## CoPdTa2Si4 [Pm], at a pressure of 3 GPa
r²SCAN results
density of states within about 0.2 eV of the Fermi level: 0.458 states/eV per atom

## Sn3CGe2 [I-4m2], +4.5% strain along [110], no Poisson relaxation
GGA-PBEsol results
density of states within about 0.2 eV of the Fermi level: 0.187 states/eV per atom
energy relative to the unstrained cell: 14.17 meV/atom
uniaxial stress, positive in tension: 4.338 GPa

## Heusler SnCo2Ti [Fm-3m]
vdW-DF-cx results
remark: doubtful
density of states within about 0.2 eV of the Fermi level: 0.625 states/eV per atom
spin polarisation near the Fermi level: 5.13 %

## Al2SbF [P-6m2], constrained to the Ga2SbF lattice
r2SCAN+rVV10 results
density of states within about 0.2 eV of the Fermi level: 0.496 states/eV per atom

## dicobalt silicide [P63/mmc]
r²SCAN results
density of states within about 0.2 eV of the Fermi level: 0.740 states/eV per atom

## SnIn2CuO6 [P-6m2], at a pressure of 20 GPa
AM05 results
density of states within about 0.2 eV of the Fermi level: 0.250 states/eV per atom
spin polarisation near the Fermi level: 57.79 %
largest spin moment on one atom: 0.524 μB

## L12 Ni3Al
DFT-LDA results
density of states within about 0.2 eV of the Fermi level: 1.145 states/eV per atom
largest spin moment on one atom: 0.000 μB
measured: ordered moment = 0.075 μB (cubic Cu3Au type (L1_2), for Ni, magnetisation)

## Ga3Pt2 [P-3m1], constrained to the Pt2Al3 lattice
GGA-PBEsol results
density of states within about 0.2 eV of the Fermi level: 0.228 states/eV per atom
Drude plasma energy (mean over directions): 5.255 eV
Drude plasma energy (in the basal plane): 5.752 eV
Drude plasma energy (along c): 4.084 eV
resistivity times mean free path, ρλ (mean over directions): 16.42 10⁻¹⁶ Ω m²
resistivity times mean free path, ρλ (in the basal plane): 14.21 10⁻¹⁶ Ω m²

## Hf2CN [R-3m], +3% strain along [0001], no Poisson relaxation
DFT-LDA results
density of states within about 0.2 eV of the Fermi level: 0.235 states/eV per atom
mean Fermi velocity: 8.807 10⁵ m/s
energy relative to the unstrained cell: 15.76 meV/atom
uniaxial stress, positive in tension: 14.83 GPa

## PtOTe [P3m1]
DFT-LDA results
remark: doubtful
density of states within about 0.2 eV of the Fermi level: 0.093 states/eV per atom

## Nb3Sn [Pm-3m], at 6 GPa
r²SCAN results
density of states within about 0.2 eV of the Fermi level: 0.918 states/eV per atom
mean Fermi velocity: 3.152 10⁵ m/s

## NbWCN [Pmm2], -3% biaxial strain in the (010) plane
GGA-PBEsol results
density of states within about 0.2 eV of the Fermi level: 0.119 states/eV per atom
energy relative to the unstrained cell: 51.40 meV/atom
mean in-plane stress, positive in tension: -26.60 GPa

## HfNbO4 [R-3m], -3% biaxial strain in the (0001) plane, other dimensions held
GGA-PBE results
density of states within about 0.2 eV of the Fermi level: 0.828 states/eV per atom

## MoTiC2 [R-3m]
DFT-LDA results
density of states within about 0.2 eV of the Fermi level: 0.326 states/eV per atom
mean Fermi velocity: 5.378 10⁵ m/s

## BiAuAsF [P3m1]
LDA (VWN) results
remark: doubtful: the cell's symmetry or starting geometry may have kept it from a lower structure
density of states within about 0.2 eV of the Fermi level: 0.548 states/eV per atom
mean Fermi velocity: 5.156 10⁵ m/s

## FeSi2 [P4/mmm], -1.5% uniaxial strain along [100]
LAK results
density of states within about 0.2 eV of the Fermi level: 0.304 states/eV per atom
mean Fermi velocity: 2.804 10⁵ m/s
energy relative to the unstrained cell: 3.383 meV/atom
uniaxial stress, positive in tension: -5.755 GPa

## VTiO4 [I-4m2], uniaxial strain ε = +2.4% along [001]
GGA-PBEsol results
density of states within about 0.2 eV of the Fermi level: 0.544 states/eV per atom
spin polarisation near the Fermi level: 96.51 %
largest spin moment on one atom: 0.951 μB

## Ti2MoCu3 [P3m1], at 15 GPa
r²SCAN results
density of states within about 0.2 eV of the Fermi level: 0.893 states/eV per atom

## TiHfN [Cmmm], under biaxial strain of +3% in the (001) plane, other dimensions fixed
rVV10 results
density of states within about 0.2 eV of the Fermi level: 0.473 states/eV per atom

## hcp magnesium, -1% (0001) biaxial strain
PW91 results
density of states within about 0.2 eV of the Fermi level: 0.415 states/eV per atom
mean Fermi velocity: 9.926 10⁵ m/s
energy relative to the unstrained cell: 1.329 meV/atom
mean in-plane stress, positive in tension: -0.890 GPa

## Li2H2PCl [Pm]
PBE+D3(BJ) results
remark: doubtful
density of states within about 0.2 eV of the Fermi level: 0.049 states/eV per atom

## Mo3NbTa [R3m], uniaxial strain ε = +3.6% along [1-100]
GGA-PBEsol results
density of states within about 0.2 eV of the Fermi level: 0.550 states/eV per atom

## B2 cobalt aluminide, +1% (001) biaxial strain
GGA-PBE results
density of states within about 0.2 eV of the Fermi level: 0.450 states/eV per atom
mean Fermi velocity: 2.775 10⁵ m/s
energy relative to the unstrained cell: 2.279 meV/atom
mean in-plane stress, positive in tension: 3.125 GPa

## ReMoS3Se, 2D form, -0.75% uniaxial strain along the shortest lattice vector
r²SCAN results
density of states within about 0.2 eV of the Fermi level: 0.425 states/eV per atom